compound, symmetry, system, experiment, theory, remark, result
Rb2CaHf11N16, P-3m1, "gap: HSE06, wavelength: 589, thickness: 500", -, "r²SCAN with independent particles and HSE06's gap, where absorption reaches 1 per μm", 0.62 eV above the gap, photon energy at α = 1 × 10⁴ cm⁻¹ 3.24 eV
Cs2SbBr6, Fm-3m, -, -, vdW-DF-cx, -, magnetization M 0.00 μB per atom
CsLiY2O4, R3m, "ion: Li, by: vacancy", -, the learned potential PET-MAD (on structures that it relaxed and DFT didn't), -, Em for Li vacancy migration (ML potential) 0.20 eV
"MoS2 grown at 650 °C with anion share 0.62, incorporating 15% WS2 and 10^17.85 phosphorus atoms per cm³", -, -, -, VASP (PBEsol with hybrid band edges), an upper limit, base-10 logarithm of the compensating charge per cubic centimeter 12
F|Ge2|Br at +1.5% strain with 12.5×10¹² electrons per cm², -, -, -, "VASP (PBE, rigid bands)", -, electric-field-induced band gap shift 18 meV
CeOs2RhB2, Cmmm, "(010) surface, another cut", -, DFT (r2SCAN), -, work function 2.77 eV
AcPaO4, R-3m, -, -, hybrid DFT (HSE06), -, calculated band-gap energy 3.52 eV
"ZnTe (dopant: As, doping density: 10^17.3/cm³, growth: 800 °C at anion share 0.5)", -, -, -, our DFT code (r²SCAN), -, decimal logarithm of the hole number density per cubic centimetre 18.02; supersaturation Δμ -0.959 eV
"crystal of Cu2O with nitrogen doping of 10^15.8 per cm³, thermally annealed at 775 °C following 1100 °C growth at anion share 1 under hydrogen at 10^−2 bar", -, -, -, VASP (PBEsol), "hydrogen from H2 or its compound with the anion, whichever gives it the lower chemical potential", decimal logarithm of the hole number density per cubic centimetre 20.81; common logarithm of the solubility per cubic centimeter 16.62; supersaturation Δμ -0.223 eV
Li2TiS2, P-3m1, -, -, DFT (r2SCAN), -, magnetization M 0.00 μB per atom
"crystal of AlSb grown under hydrogen at 10^−2.5 bar, anion share 0.7 and a temperature of 525 °C, with silicon doping of 10^18.5 per cm³", -, -, -, our DFT code (r²SCAN), -, decimal logarithm of the hole number density per cubic centimetre 18.34; base-10 logarithm of the compensating charge per cubic centimeter 17.7; common logarithm of the solubility per cubic centimeter 17.84; supersaturation Δμ 0.179 eV
LaI2, C2/m, -, -, r²SCAN+rVV10, -, magnetization M 0.00 μB per atom
HgPtV2O8, C2/m, -, -, DFT (r2SCAN), -, magnetization M 0.00 μB per atom
KNaSiF6, F-43m, -, -, "r²SCAN+U ΔSCF, scaled to measurement", -, estimated position of the lowest-energy 4f–5d absorption of divalent europium 3.34 eV
"AlN, doped with 10^16.2 cm⁻³ Mg and 10^19 cm⁻³ In, grown at 700 °C with anion share 1", -, -, -, VASP (PBEsol with hybrid band edges), -, acceptor depth 1.22 eV
Ba2Pd6Sb, C2/m, -, -, DFT (r2SCAN), -, rigidity modulus 23 GPa; Young's modulus E 64 GPa
"MoS2, doped with 10^20.55 cm⁻³ Nb, grown at 925 °C with anion share 0.7 and 10^−3.5 bar of hydrogen, annealed at 425 °C", -, -, -, VASP (PBEsol with hybrid band edges), "hydrogen from H2 or its compound with the anion, whichever gives it the lower chemical potential", decimal logarithm of the hole number density per cubic centimetre 20.55; acceptor depth 0.177 eV; supersaturation Δμ 0.185 eV
Cs2GaF5, P4/mmm, -, -, DFT (r2SCAN), -, heat of formation -3.05 eV atom⁻¹
montroydite (HgO), Pnma, -, "band gap 2.19 eV (powder, photoconductivity)", hybrid DFT (HSE06), -, calculated band-gap energy 2.39 eV
BAs, P6_3mc, interstitial H (H_i), -, "r²SCAN, against HSE06's band edges", -, donor depth below Ec 1.36 eV; acceptor level of interstitial hydrogen above the valence-band maximum 0.59 eV; deepest defect level measured from the nearest band edge 0.59 eV
"AlAs on GaAs at −1% strain, cation first", -, -, -, DFT-PBEsol, -, absolute barrier strain 1.26 %
KZrTe2, R-3m, (10-11) surface plane, -, r²SCAN+rVV10, -, surface energy per unit area 0.53 J/m^2
NdMg2Ni, Cmcm, -, -, DFT (r2SCAN), -, ρ 4.86 g/cm^3; energy above the convex hull of competing phases -4 meV per atom; DOS(EF) 0.60 per eV per atom
AgTi2TaS6, P-31m, (0001) surface plane, -, r²SCAN+rVV10, -, work function 3.98 eV
knock-on displacement of aluminum in silicon, -, -, -, VASP (LDA), -, displacement energy Ed 8.00 eV; energy stored in the Frenkel pair 4.87 eV; return barrier 0.704 eV; pair relaxation volume -19.8 Å^3
"HfO2: monoclinic HfO2 with 1 N and 1 O added, in charge state −1, structure 4303bb", -, -, -, DFT (r2SCAN), -, E − E_start -0.47 eV
CrVO5, C2, -, -, r²SCAN+U, -, ρ 3.42 g/cm^3
SbIO6, P312, -, -, hybrid DFT (HSE06), -, calculated band-gap energy 3.93 eV
TlBiO2(NO3)2, Pba2, -, -, r²SCAN+rVV10, -, heat of formation -0.65 eV atom⁻¹
RbCu2Si, R-3m, -, -, r²SCAN+rVV10, -, ρ 4.45 g/cm^3; energy above the convex hull of competing phases 46 meV per atom; energy of cohesion 3.52 eV atom⁻¹; DOS(EF) 0.41 per eV per atom
"Si: the Si(001) surface with 2 Br and 1 H added, and 2 Si removed, structure 627d2a", -, -, -, our DFT code (PBEsol), -, E − E_start -2.91 eV
BaHI, P4/nmm, -, -, hybrid DFT (HSE06), -, calculated minimum direct band gap 3.66 eV